{"compound": "Hf₂Sb₂N", "space_group": "P3̄m1", "method": "DFT (r2SCAN)", "density [g/cm³]": 9.90, "cohesive energy [eV/atom]": 5.41, "states at Fermi level [per eV per atom]": 0.421}
{"compound": "MoS₂ doped to 10^19 cm⁻³ with phosphorus, grown at 1100 °C in 10^−3.5 bar of hydrogen with the anion chemical potential a fraction 0.4 of the way from the anion-poor to the anion-rich limit, and subsequently annealed at 425 °C", "method": "r2SCAN", "remark": "hydrogen from H2 or its compound with the anion, whichever gives it the lower chemical potential", "log10 of the holes per cm³": 18.38, "log10 of the solubility per cm³": 19.40, "supersaturation [eV]": -0.146}
{"compound": "GaGeSe", "space_group": "P-3m1", "method": "r2SCAN+rVV10", "density [g/cm³]": 5.10, "cohesive energy [eV/atom]": 3.71}
{"compound": "In₂BaO₄", "space_group": "Pnma", "experiment": "In2BaO4 (monoclinic, P21/c): band gap 2.8 eV (powder, diffuse reflectance)", "method": "DD-r2SCANH with spin-orbit coupling", "calculated band gap [eV]": 4.33}
{"compound": "Mo(100)|MgO|MnO at +1.5% strain", "method": "PBE", "work function [eV]": 2.76, "ordering energy [meV]": 48.0, "film's stress [N/m]": 4.81, "work of separation [J/m²]": 2.35}
{"compound": "Au3P2", "space_group": "P6/mmm", "method": "DFT (r2SCAN)", "density [g/cm³]": 8.10, "energy above competing phases [meV/atom]": 410, "cohesive energy [eV/atom]": 3.13, "states at Fermi level [per eV per atom]": 0.29}
{"compound": "MgLiI₃(0001) slab", "space_group": "P3̄1m", "method": "band alignment in G0W0 (on r2SCAN's bands)", "ionisation energy by G0W0 [eV]": 6.98, "electron affinity by G0W0 at the most stable face [eV]": 1.52}
{"compound": "NbSe₃", "space_group": "P2₁/m", "method": "vdW-DF-cx", "volume [Å³ per atom]": 20.9}
{"compound": "Al₆AcBa", "space_group": "P4/nmm", "method": "DFT (r2SCAN)", "volume [Å³ per atom]": 24.8}
{"compound": "NdAsO₄", "space_group": "I4₁/amd", "method": "DFT (PBEsol)", "volume [Å³ per atom]": 14.2}
{"compound": "NH-bridged Si dimer with Br on the left atom and H on the right at a strain of +2%", "method": "DFT (PBE)", "strain and crowding energy [eV per dimer]": 0.08, "ionisation energy [eV]": 4.55}
{"compound": "InNi₄Pr", "space_group": "F4̄3m", "method": "DFT (r2SCAN)", "density [g/cm³]": 9.08, "energy above competing phases [meV/atom]": 31, "states at Fermi level [per eV per atom]": 0.58}
{"compound": "Ag₂BaS₂", "space_group": "P3̄m1", "method": "r2SCAN+rVV10", "density [g/cm³]": 5.86, "energy above competing phases [meV/atom]": 10, "cohesive energy [eV/atom]": 4.00}
{"compound": "SnCuCoTi(110) slab", "space_group": "F4̄3m", "method": "DFT (r2SCAN)", "surface energy [J/m²]": 1.50}
{"compound": "BiBaLi", "space_group": "P6₃/mmc", "method": "r2SCAN+rVV10", "energy of formation [eV per atom]": -1.03}
{"compound": "WSe2, doped with 10^20.6 cm⁻³ Nb, grown at 1100 °C with anion share 0.3 and 10^−3.5 bar of hydrogen, annealed at 425 °C", "method": "HSE06 defect energies in mass action", "log10 of the holes per cm³": 20.60, "log10 of the solubility per cm³": 21.03, "supersaturation [eV]": -0.291}
{"compound": "SiO₂(0.74 nm)/HfO₂(1.8 nm)/TiC structure whose capping and contact planes respectively contain 1 Sc and 4 Pt", "method": "LDA", "threshold voltage [V]": 1.31, "channel charge [10¹²/cm²]": 3.97e-11, "effective work function [eV]": 5.52, "work of separation [J/m²]": 1.53}
{"compound": "Sn2TeO7", "space_group": "C2221", "system": "(100) surface", "method": "r2SCAN+rVV10", "semilocal ionisation energy [eV]": 10.35, "semilocal electron affinity [eV]": 9.01}
{"compound": "MnCr", "space_group": "Pm3̄m", "method": "r2SCAN+rVV10", "largest atomic moment [μB]": 3.68, "magnetisation [T]": 0.32, "size of the spin polarisation at Fermi level [%]": 7}
{"compound": "Pt₂NdH₂", "space_group": "P6/mmm", "method": "DFT (r2SCAN)", "remark": "4f moments left out", "net moment [μB per atom]": 0.00}
{"compound": "ZnPtCaSi₂(100) slab", "space_group": "I4mm", "method": "DFT (r2SCAN)", "surface energy [J/m²]": 1.02}
{"compound": "AgPdY₂", "space_group": "Fm3̄m", "method": "DFT (r2SCAN)", "energy of formation [eV per atom]": -0.59}
{"compound": "Li2HfN2", "space_group": "P-3m1", "method": "DFT (r2SCAN)", "energy of formation [eV per atom]": -1.36}
{"compound": "AlMgNaH₆", "space_group": "R3", "method": "hybrid DFT (HSE06)", "calculated least direct gap [eV]": 3.47}